First-principles data

* NiZr2HfSi4 [Pm], -2.25% biaxial strain in the (010) plane: r²SCAN average volume per atom 16.2 A^3/atom
* tetragonal rutile VO2, +3% uniaxial strain along [110], other dimensions held: BEEF-vdW calculated VBM–CBM gap 0.00 eV [experiment: unstrained VO2 (monoclinic): band gap 0.6 eV (semiconducting phase, approximate value)]
* TiHf2S2Se4 [P-3m1]: r2SCAN+rVV10 E_f -1.52 eV/atom
* La4Zn2Ga [R-3m]: SG4 DOS within ~0.2 eV of EF 1.044 states/eV per atom
* AlCoMn [I4mm]: GGA-PBEsol lowest optical-branch frequency at the BZ center (negative for an imaginary mode) 237.5 cm⁻¹
* MoS2 [P63mc]: TPSS DOS within ~0.2 eV of EF 0.406 states/eV per atom
* K2BaGeSSe3 [P1], on the lattice of BaAg2GeSSe3: HSE average nearest-neighbor distance 2.559 angstrom, K-site bond length averaged over the 5 nearest neighbours 3.094 angstrom
* InKP2S7 [C2], at 2 GPa: r2SCAN+D3(BJ) electron band mass 1.20 m₀
* PbAuTeF [P4/nmm]: WC calculated VBM–CBM gap 0.41 eV
* PtCo [Pnma]: r2SCAN+rVV10 average volume per atom 13.2 A^3/atom [experiment: PtCo (P4/mmm): volume 13.34 Å³/atom (diffraction)]
* Ag5Sc2 [I4/mmm]: GGA-PBEsol E_f -0.07 eV/atom
* SnSi4CGe4 [I-4m2]: MACE-MPA-0 (machine-learned potential) (remark: without LO-TO splitting) highest phonon wavenumber at q = 0 (without LO–TO splitting) 490 cm⁻¹
* Al4AgLi3O8 [R-3m]: HSE calculated lowest direct band-gap energy E_dir 5.585 eV, hole eff. mass (directional harmonic avg.) 1.491 m₀
* MnN2Se2 [P-3m1], +3% biaxial strain in the (0001) plane, other dimensions held: r2SCAN+rVV10 maximum local spin moment 3.427 Bohr magnetons, energy difference ΔE with respect to the unstrained lattice 7.247 meV per atom, average of the two in-plane principal stresses (tension taken as positive) 2.063 GPa
* AlGeP [P3m1]: PET-OMat-S (machine-learned potential) lowest optical-branch frequency at the BZ center (negative for an imaginary mode) 71.10 cm⁻¹
* NbHf2AlO8 [I-4m2]: GGA-PBEsol hole eff. mass (directional harmonic avg.) 2.126 m₀